formula  symmetry  case  functional  remark  E_vac − E_VBM [eV]  observed
ZnTe  F-43m  (110) surface plane, 4.4 Å thick film  DFT (PBE)  -  5.40  ionisation energy = 5.76 eV ((110) face)
Cd3SeTe2  P3m1  (11-20) surface plane, 6.9 Å thick film  DFT (PBE)  -  5.40  -
β-TeO2  Pbca  freestanding sheet, 1L nanosheet  r2SCAN meta-GGA  -  6.23  -
Ga3NO3  P6_3/m  (0001) surface plane, 6.2 Å thick film  HSE06@PBE  -  7.29  -
YAlN2  R3m  (11-20) surface plane, 5.1 Å thick film  DFT (PBE)  -  3.54  -
WZ InAs  -  (10-10) surface plane, 14.9 Å thick film  r²SCAN+rVV10  -  5.10  InAs (F-43m): ionisation energy = 5.42 eV
rutile SnO2  P4_2/mnm  (110) surface plane, 16.8 Å thick film  DFT (PBEsol)  -  7.41  SnO2 (rutile, P42/mnm): ionisation energy = 8.5 eV
PbF2  Fm-3m  (111) surface, 3.4 Å film  DFT-LDA  -  7.08  -
MgHgSe2  P3m1  (11-20) surface, 8.5 Å film  HSE06@PBE  -  6.33  -
GeSb2Te4  R3m  freestanding sheet, 1L nanosheet  r2SCAN meta-GGA  doubtful  5.20  -
In2SeS  R3m  freestanding sheet, 2-layer slab  PBE+D3(BJ)  doubtful  6.02  -
Sr2CaF6  P-3m1  (11-20) surface plane, 3.9 Å thick film  DFT-LDA  -  7.40  -
CsKSnCl6  F-43m  (110) surface plane, 3.7 Å thick film  WC  -  6.99  -
InAl2P3  Imm2  (010) surface plane, 17.8 Å thick film  DFT (PBEsol)  -  5.51  -
SnS2  Fd-3m  (001) surface plane, 7.9 Å thick film  PBE0@PBE  -  7.03  SnS2 (2H polytype, hexagonal layered, P-3m1): ionisation energy = 6.44 eV (single crystal, (001) face, 300 K, XPS valence band and secondary electron cut-off)
InGaNAs  -  (11-20) film, about 8 Å thick (on the ordered crystal's own axes), with Sb for the outermost As  PBE+D3  -  4.84  -
zincblende SiC  -  (110) surface plane, 7.8 Å thick hydrogen-passivated film  RPBE  -  4.96  -
GaAl4PSb4  R3m  (11-20) surface, 6.4 Å film  DFT (PBEsol)  -  4.99  -
In5GaN6  P31m  (10-10) surface plane, 10.4 Å thick film  r2SCAN meta-GGA  -  5.35  -
Janus SnSSe  P3m1  freestanding sheet, 5-layer slab  r2SCAN meta-GGA  doubtful  5.62  -
Li3As  P6/mmm  (11-20) surface plane, 4.5 Å thick film  r²SCAN+D3(BJ)  -  3.47  -
YSc4N5  C2/m  (100) surface plane, 14.1 Å thick film  HSE06 hybrid DFT  -  4.28  -
GeSiO4  P-421m  (001) surface, 5.6 Å film  DFT (PBEsol)  -  8.06  -
Cd2SSe  R3m  (11-20) surface plane, 4.2 Å thick film  PBE+D3(BJ)  -  5.79  -